Computed values

Ca3TeO6(11-20) (R-3) / r2SCAN+rVV10 (remark: from the mean of two faces 0.8 eV apart; about 1.5 eV less on a face of like energy) / semilocal EA: 1.71 eV / E_vac − E_VBM (semilocal DFT): 5.60 eV
MgZnSn2As4 (I-4), Zn_Sn / r2SCAN+rVV10, against HSE06's band edges / acceptor level above the VBM: 0.12 eV / energy separation between the deepest defect level and the nearest band edge: 0.30 eV
B1 MnO / r2SCAN+U / calculated density: 5.38 g/cm3; vs experimental value: density = 5.37 g/cm³ (296 K)
Sr15Cu8GaIr8O48 (P1) / r2SCAN+U / compression modulus: 115 GPa
Ag2HgSiSe3S (Cm) / HSE06+D3 / atomic volume: 23.8 Å^3/atom
MgTi5Ga3(10-10) (P63/mcm) / r²SCAN / r2SCAN-calculated energy of nondissociative adsorption of H2O: -0.83 eV
TeO2 (P212121) / r2SCAN+rVV10 / atomic volume: 15.1 Å^3/atom; vs experimental value: volume = 15.23 Å³/atom (diffraction)
LaCu3O4(110) (Pm-3n) / RPBE / hydrogen adsorption energy calculated with the RPBE functional: -1.06 eV / chlorine adsorption energy calculated with the RPBE functional: -0.15 eV / ΔE_H* − ΔE_Cl* (RPBE): -0.91 eV
PbNiO3 (R3c) / r2SCAN+U / shear modulus G: 69 GPa / modulus of elasticity: 180 GPa
Ti3GeN2 (P63/mmc) / r2SCAN, with faces that a learned potential relaxed and DFT didn't / E_f (5 nm NP, from slabs relaxed by MLIP, not DFT): -1.305 eV atom⁻¹
Ga2SbP (P-4m2) / r2SCAN+rVV10 / atomic volume: 24.0 Å^3/atom
Re2FeSn(110) (F-43m) / r²SCAN / E_vac − EF: 4.51 eV